Computed values

We ran r²SCAN+rVV10 on monoclinic (N2O)(Br2) (P2_1) and found that its formation energy per atom is 0.07 eV/atom.
When cubic Cu7O8 (Fm-3m) is calculated with r2SCAN meta-GGA, the site magnetic moment (max.) is 0.64 μB, the magnetic polarization J is 0.07 T, the abs(P(E_F)) is 16 % and the ferromagnetic stabilization energy relative to the lowest competing magnetic order is 0.9 meV per magnetic atom.
We ran GGA-PBE on ScW2CoB4 (Immm) and found that its computed bandgap is 0.00 eV.
When monoclinic Rb2Ni2F9 (Cm) is calculated with r²SCAN+U, the formation energy per atom is -2.12 eV/atom.
We ran r²SCAN+rVV10 on trigonal RbTlTe (P31m) and found that its formation energy per atom is -0.78 eV/atom.
When monoclinic Ca2TiGeO6 (P2_1/c) is calculated with HSE06 hybrid DFT, the formation energy per atom is -2.81 eV/atom.
We ran r²SCAN+rVV10 on tetragonal Cs2AgAuCl6 (P4/mmm) and found that its density is 4.67 g/cm³, its energy relative to competing phases is 18 meV atom⁻¹, its cohesive energy is 3.01 eV/atom and its total DOS at the Fermi energy is 0.13 per eV per atom.
We ran r2SCAN meta-GGA on Lu2Mn3Si5 (P4/mnc) and found that its average volume per atom is 14.8 Å³ per atom.
We ran r²SCAN+rVV10 on tetragonal LiCdAlP2 (P-4m2) and found that its net spin moment is 0.00 Bohr magnetons per atom.
When Zr2Co3Bi2 (P-4m2) is calculated with r2SCAN meta-GGA, the site magnetic moment (max.) is 1.56 μB, the magnetic polarization J is 0.27 T, the abs(P(E_F)) is 57 % and the ferromagnetic stabilization energy relative to the lowest competing magnetic order is 22 meV per magnetic atom.
We ran r²SCAN+U+rVV10 on monoclinic vanadyl difluoride (Cc) and found that its site magnetic moment (max.) is 0.74 μB, its magnetic polarization J is 0.00 T and its ferromagnetic stabilization energy relative to the lowest competing magnetic order is -3 meV per magnetic atom.
When tetragonal BaMnCuP2 (P4/nmm) is calculated with r2SCAN meta-GGA, the computed bandgap is 0.00 eV.
We ran HSE06 hybrid DFT on Pb2CrO5 (C2/m) and found that its computed lowest direct bandgap is 3.01 eV.
When orthorhombic Mn2FeSb (Cmcm) is calculated with r2SCAN meta-GGA, the density is 7.70 g/cm³, the cohesive energy is 3.41 eV/atom and the total DOS at the Fermi energy is 0.64 per eV per atom.
We ran r2SCAN meta-GGA on rhombohedral NaPd2P (R-3m) and found that its net spin moment is 0.00 Bohr magnetons per atom.
When SiPNCl6 (C2/m) is calculated with r²SCAN+D4, the average volume per atom is 25.6 Å³ per atom.
When Cs2NaI (R-3m) is calculated with HSE06 hybrid DFT, the formation energy per atom is -0.78 eV/atom.
When orthorhombic NaGeCl3 (Pnma) is calculated with G0W0@r²SCAN, the computed difference between the direct and fundamental G0W0 band gaps without excitonic effects is 0.06 eV.
We ran r²SCAN+rVV10 on monoclinic CsKP2S6 (C2) and found that its average volume per atom is 27.1 Å³ per atom.
We ran r²SCAN+rVV10 on monoclinic manganese perrhenate (C2/m) and found that its density is 5.82 g/cm³, its energy relative to competing phases is 14 meV atom⁻¹ and its cohesive energy is 5.68 eV/atom. Measurements on MnRe2O8 (phase not stated) find a density of 5.12 g/cm³.
We ran GGA-PBE on tetragonal K4OBr2 (I4/mmm) and found that its average volume per atom is 32.7 Å³ per atom. In experiments on it, the volume is 31.25 Å³/atom (diffraction).
We ran HSE06 hybrid DFT on monoclinic Na3LiGe2O6 (C2/m) and found that its computed bandgap is 5.47 eV.
We ran r²SCAN+D4 on PS4 (P1) and found that its formation energy per atom is -0.10 eV/atom.
When tetragonal MnPd2As (I4/mmm) is calculated with r2SCAN meta-GGA, the average volume per atom is 15.2 Å³ per atom.